First-principles data

rock-salt yttrium nitride was studied in r2SCAN+rVV10, where its cohesion energy equals 6.61 eV per atom. When YN (Fm-3m) is measured, the cohesive energy is 1197 kJ/mol (heats of formation).
Within HSE06, orthorhombic lithium gallium selenide (LiGaSe2) [Pna21] is found to have an a-axis length of 6.887 Å, a b-axis lattice constant of 8.281 Å and a c-axis length of 6.590 Å. Experimentally, it has a = 6.832, b = 8.237, c = 6.535 Å (diffraction, on the paper's own axes).
Within HSE06, olivine-type lithium nickel phosphate (remark: without LO-TO splitting) is found to have a highest phonon wavenumber at q = 0 (without LO–TO splitting) of 1159 cm-1.
monoclinic CeMoO4Cl [Pc] was studied in r2SCAN+D3 (remark: D3 may have made this false), where its spin magnetic moment μS on the cerium atom equals 0.92 μ_B and its spin magnetic moment μS on the molybdenum atom equals 0.01 μ_B.
rutile MnF2 [P42/mnm] (on the r2SCAN+U structure) was studied in r2SCANh, where its calculated smallest valence-to-conduction band separation at the same k-point equals 4.26 eV. Measurements on it find a band gap of 9.0 eV (rutile).
cubic yttrium gallium garnet (Y3Ga5O12) [Ia-3d] was studied in HSE06, where its a-axis length equals 12.286 Å. When it is measured, a = 12.29 Å (garnet, single crystal).
Within HSE06, pyrophanite (MnTiO3) [R-3] (remark: the highest of several in any direction) is found to have a LO phonon frequency at Γ of 768 cm-1.
Within PBE+D3, triclinic thallium antimony sulfide is found to have a formation energy of -0.37 eV per atom.
Within HSE06, corrected for spin-orbit coupling, A15 V3Sn is found to have a formation energy of -0.44 eV per atom. Experimentally, it has a formation enthalpy of -66.9 kJ/mol (cubic, 298 K).
Within r2SCAN, cubic sodium iodide (NaI) [Fm-3m] is found to have a formation energy of -1.48 eV per atom. When it is measured, the formation enthalpy is -288 kJ/mol (298.16 K).
rock-salt vanadium nitride was studied in r2SCAN, where its spin magnetic moment μS on the vanadium atom equals 1.06 μ_B.
Within HSEsol, tetragonal LaAu2Ge2 [I4/mmm] is found to have a Debye temperature (ΘD) of 246 K.
Within HSE06+D3, NiPS3 [C2/m] (remark: D3 may have made this false) is found to have a volume of 17.8 Å³ per atom.
Within HSE06, monoclinic K3Nb2AsSe11 [Cc] (on the r2SCAN+rVV10 structure) is found to have a calculated bandgap of 1.95 eV.
Within PBE+D3, tetragonal bismuth oxychloride is found to have a formation energy of -1.39 eV per atom. As measured, BiOCl (P4/nmm) has a formation enthalpy of -366.9 kJ/mol (tetragonal, 298 K).
monoclinic Rb5Li6B11O22 [C2] was studied in vdW-DF3-opt2, where its a-axis length equals 11.605 Å, its b-axis lattice constant equals 7.124 Å, its c-axis length equals 13.683 Å and its β equals 106.55 degrees.